Calculations on Mg4TeSe2S (P-4m2) with HSE06 yield a formation energy of -1.34 eV per atom.
Calculations on the neutral Vac_S defect in cubic ordered Mg₀.₂₅Cd₀.₇₅S (P-43m) (S-rich conditions) with r2SCAN yield a formation energy of 3.18 eV.
Calculations on orthorhombic LiPt₂Ge (Cmcm) with r2SCAN yield a calculated band gap of 0.00 eV.
Calculations on CdZn3Se4 (Pmn21) with HSE06 yield a calculated band gap of 2.20 eV. As measured, CdZn3Se4 (alloy, F-43m) has a band gap of 2.46 eV (film, 15 K, photoluminescence).
With r2SCAN, we obtain for orthorhombic Ag₂GeSe₂S (Cmc2₁) a density of 5.42 g/cm³, an energy above competing phases of 23 meV/atom and a cohesive energy of 3.19 eV/atom.
With r2SCAN+rVV10, we obtain for monoclinic LaC₂BrO₆ (C2/c) a calculated band gap of 3.75 eV.
With r2SCAN+DMFT at 600 K, we obtain for monoclinic NiWO₄ (double counting: following, kelvin: 600) a magnetic ions' share of the states at the poorer edge of the gap by DMFT, taken as 0 if there is no gap or a wide band sets it of 4 %.
With r2SCAN, we obtain for monoclinic La₃Mg₇In₄ (C2/m) a net magnetic moment of 0.00 μB per atom.
Calculations on tetragonal CaEu₄O₅ (I4/m) with r2SCAN yield a largest atomic moment of 6.64 μB, a magnetisation of 2.08 T, a size of the spin polarisation at Fermi level of 88 % and a lead of parallel spins over the best other order of 34 meV per magnetic atom.
Calculations on the (001) surface of MgCdZn2Te4 (I-42m) with r2SCAN yield a surface energy of 0.37 J/m².
With r2SCAN+rVV10, we obtain for the neutral Vac_Ag defect in monoclinic AgZnInSe₃ (Cm) a change of the net moment by a vacancy of 0.00 μB.
Calculations on the (101) surface of AlTaBr8 (Cmcm) with the study of adsorption in HSE06+D4 (starting from r2SCAN+rVV10's structures) yield an adsorption energy of CO by HSE06+D4 of -0.15 eV.